Within HSE06+D3, bixbyite In2O3 [Ia-3] is found to have a formation energy per atom of -1.71 eV per atom. In experiments on it, the formation enthalpy is -925.79 kJ/mol, or -1.919 eV/atom (cubic, 298.15 K).
Within optB86b-vdW, 1T-CrTe2 is found to have a spin moment per Cr atom of 2.68 μ_B.
InO3H3 [R-3] (structure relaxed at the r²SCAN level) was studied in G0W0@r2SCAN, plus r2SCAN's shift by spin-orbit coupling, where its computed minimum direct energy gap equals 5.78 eV. In the lab, InO3H3 (Im-3) shows a band gap of 5.17 eV.
α-CaB4O7 was studied in r2SCAN+D4, where its formation energy per atom equals -2.83 eV per atom. Experiment gives it a formation enthalpy of -798.8 kcal/mol (single crystal, 298 K).
ZnNd2BaO5 [I4/mcm] was studied in r2SCAN+D3, where its formation energy per atom equals -3.09 eV per atom.
orthorhombic GeS [Pnma] was studied in PET-OMATPES (a learned potential that was trained on r2SCAN), at its own relaxed structure and not DFT's, where its average volume per atom equals 21.9 Å3/atom. Experimentally, it has a volume of 20.48 Å³/atom (diffraction).
Pd2TiIn [Fm-3m] was studied in PET-OMat (a learned potential that was trained on PBE), at its own relaxed structure and not DFT's, where its formation energy per atom equals -0.57 eV per atom.
wurtz-stannite GaCd2AgS4 was studied in revPBE, where its formation energy per atom equals -0.56 eV per atom.
Within vdW-DF2, Ga3Nd3Ge2O10S3 [P-62c] is found to have a cell parameter a of 10.352 Å and a length of lattice vector c of 7.534 Å. In experiments on it, a = 10.016, c = 7.337 Å (hexagonal, single crystal).
Within B3LYP, cubic BAs is found to have a computed minimum direct energy gap of 4.54 eV. Measurements on it find a smallest direct gap of 4.12 eV (298 K, ellipsometry).
GaGd4SbS9 [Aea2] was studied in PBE0, where its cell parameter a equals 13.581 Å, its cell length b equals 13.976 Å and its length of lattice vector c equals 14.255 Å. Measurements on it find a = 13.573, b = 13.896, c = 14.098 Å (293 K, diffraction, on the paper's own axes).
FeB-type YPt [Pnma] was studied in DFT (PBE), where its average volume per atom equals 22.3 Å3/atom.